Calculated properties

## tetragonal Ge3Si (P-4m2)
HSE06 results
calculated least direct gap: 1.18 eV
calculated band gap with spin-orbit coupling: 0.81 eV
density: 4.61 g/cm³
energy above competing phases: 11 meV/atom

## tetragonal GaKTe2 (I-42d)
HSE06 results
calculated least direct gap: 2.20 eV
calculated band gap with spin-orbit coupling: 2.04 eV
density: 4.08 g/cm³
energy above competing phases: 35 meV/atom

## Ca2SiS4 (Pnma)
HSE06 results
calculated least direct gap: 4.25 eV

## layered perovskite Ti3La2Na2O10
HSE06 results
calculated least direct gap: 3.82 eV
calculated band gap with spin-orbit coupling: 3.65 eV
experiment: band gap 3.5 eV (powder)

## rhombohedral AuSiP (R3m)
HSE06 results
calculated least direct gap: 1.58 eV

## orthorhombic NbNaO3 (Pna21)
HSE06 results
calculated least direct gap: 3.88 eV
experiment: NbNaO3 (Pbcm): smallest direct gap 4.45 eV (295 K, spectroscopic ellipsometry)

## Ag2InGaSe4 (I-4)
HSE06+D3 results
calculated least direct gap: 1.26 eV
calculated band gap with spin-orbit coupling: 1.20 eV
density: 5.85 g/cm³
energy above competing phases: 1 meV/atom
experiment: AgGa0.5In0.5Se2 (alloy, I-42d): band gap 1.4 eV (optical transmission edge)

## WTeO6 (P21/c)
HSE06 results
calculated least direct gap: 3.41 eV
calculated band gap with spin-orbit coupling: 3.39 eV

## Mg2VN3 (C2/c)
HSE06 results
calculated least direct gap: 0.99 eV

## orthorhombic AlSb3O6 (Cmc21)
HSE06 results
calculated least direct gap: 4.18 eV
calculated band gap with spin-orbit coupling: 4.09 eV

## trigonal ScNaP2S6 (P-31c)
HSE06 results
calculated least direct gap: 3.61 eV
density: 2.11 g/cm³
energy above competing phases: 22 meV/atom

## orthorhombic YSeI (Pmmn)
HSE06 results
calculated least direct gap: 3.06 eV

## triclinic Ba3Si2B6O16 (P-1)
HSE06 results
calculated least direct gap: 7.54 eV

## tetragonal RbBC4N4 (I41/a)
HSE06 results
calculated least direct gap: 7.79 eV
calculated band gap with spin-orbit coupling: 7.75 eV

## orthorhombic HfLi2O3 (Cmmm)
HSE06 results
calculated least direct gap: 6.21 eV
calculated band gap with spin-orbit coupling: 5.71 eV
density: 6.29 g/cm³
energy above competing phases: -22 meV/atom
experiment: HfLi2O3 (Cc): density 6.54 g/cm³ (directly measured, not X-ray density)

## cubic GaIn3P4 (P-43m)
HSE06 results
calculated least direct gap: 1.58 eV
calculated band gap with spin-orbit coupling: 1.55 eV
density: 4.60 g/cm³
energy above competing phases: 19 meV/atom
experiment: In0.75Ga0.25P (P63mc): band gap 1.6 eV (nanostructure, 10 K, photoluminescence assigned to band-to-band emission)